Simulation summary

compound & space group & case & method & remark & result & lab value \\
\hline
Zn4Ti3Hf & I4/mmm, No. 139 & - & HSE06 & without LO-TO splitting & highest phonon wavenumber at q = 0 (without LO–TO splitting) 286 cm^-1 & - \\
CoTiGe2Si2 & R3m, No. 160 & - & SCAN+rVV10 & - & DOS near E_F (about ±0.2 eV) 0.312 states/eV per atom & - \\
TiAl2 & P2/m & - & PBEsol & - & DOS near E_F (about ±0.2 eV) 0.571 states/eV per atom; Drude plasma energy ħω_p averaged over directions 3.796 eV; mean ρ_0 × λ over crystal directions 14.76 10⁻¹⁶ Ω m² & - \\
BSi2P & I-42d, No. 122 & +1.2% uniaxial strain along [100] & r2SCAN & - & cell length c 9.830 Å; calculated density 2.663 g cm⁻³; average nearest-neighbor distance ⟨d_NN⟩ 2.088 Å; minimum first-shell coordination distance d_min of Si 2.018 Å; maximum distance from Si to its first-shell neighbors 2.019 Å; average lateral strain -0.270 % & - \\
NbHfYO6 & P-31c, No. 163 & on the lattice of LaHfNbO6 & PBEsol & - & softest optical mode frequency at q = 0 (negative if unstable) 36.08 cm^-1; average ε_∞ 4.699; long-wavelength refractive index n_∞ averaged over polarisation directions 2.168; refractive index difference n_e − n_o -0.236 & - \\
TaCoGe & P4/nmm & - & r2SCAN & without LO-TO splitting & highest phonon wavenumber at q = 0 (without LO–TO splitting) 323 cm^-1 & - \\
TaNbRu & Fmmm & - & HSE06 & - & DOS near E_F (about ±0.2 eV) 0.677 states/eV per atom & - \\
Al4PAs3 & Pmm2, No. 25 & - & r2SCAN+D3(BJ) & - & electron band mass 0.30 m₀ & - \\
V2AlC MAX phase & P63/mmc & -0.5% biaxial strain in the (10-10) plane & r2SCAN & - & electron-phonon mass enhancement parameter λ 0.359; 300 K electron mean free path 7.085 nm & - \\
Mg2Zn2STe3 & Pmm2 & +3% uniaxial strain along [100] & r2SCAN & - & theoretical E_g (direct) 1.748 eV & - \\
Zn4HgTe5 & R3m, No. 160 & -1.5% uniaxial strain along [1-100] & MACE-MPA-0 (machine-learned potential) & - & volume per atom 31.0 Å^3/atom & - \\
In2SbP & Cm & - & AM05 & doubtful: it includes the strain energy of another functional's geometry & energy of mixing ΔE_mix (reference states: InSb and InP, both in space group P63mc) 50.77 meV/atom & - \\
cubic Si3N4 & - & +2% biaxial strain in the (111) plane & PBEsol & - & energy relative to the unstrained structure 16.13 meV/atom; mean in-plane normal stress in the tension-positive convention 14.97 GPa & - \\
BAl3N2P2 & P3m1, No. 156 & - & r2SCAN & - & volume per atom 14.2 Å^3/atom & - \\
MgLi2Cl2Br2 & Cmmm, No. 65 & - & PBEsol+D3(BJ) & - & formation enthalpy -2.01 eV/atom & - \\
I-WCu2S4 & I-42m, No. 121 & - & LDA & - & theoretical energy gap 1.30 eV & optical gap 2.1 eV (roughly, at an unstated temperature, by diffuse reflectance, on a powder) \\
NiFe2Si & Imm2, No. 44 & - & r2SCAN & - & net spin moment 1.35 μB/atom & NiFe2Si (inverse Heusler, Hg2CuTi type, F-43m): saturation moment per atom 1.025 μB (SQUID magnetometry) \\
Au2Si & Cmcm & - & sX-LDA & - & DOS near E_F (about ±0.2 eV) 0.158 states/eV per atom & - \\
Pt2Nb & Immm, No. 71 & +2% uniaxial strain along [010] & optB86b-vdW & - & DOS near E_F (about ±0.2 eV) 0.554 states/eV per atom; average band velocity magnitude at E_F 6.196 10⁵ m/s; energy relative to the unstrained structure 4.253 meV/atom; uniaxial stress (tension positive) 4.411 GPa & - \\
WTiN2 & P-6m2, No. 187 & - & r2SCAN & - & theoretical energy gap 0.00 eV & - \\
TiZr2S2Se4 & C2/m & - & rVV10 & - & minimum first-shell coordination distance d_min of Zr 2.571 Å; maximum distance from Zr to its first-shell neighbors 2.719 Å & - \\
TaVMoIr & F-43m & - & PBEsol & - & Debye temperature from elastic constants 377.1 K & - \\
CaAuC2 & Amm2 & on the lattice of CaNiC2 & PBEsol & - & theoretical energy gap 0.00 eV & - \\
Zn3Au2CuPd6 & Cmmm, No. 65 & at 10 GPa & PBEsol & - & softest optical mode frequency at q = 0 (negative if unstable) 84.76 cm^-1 & - \\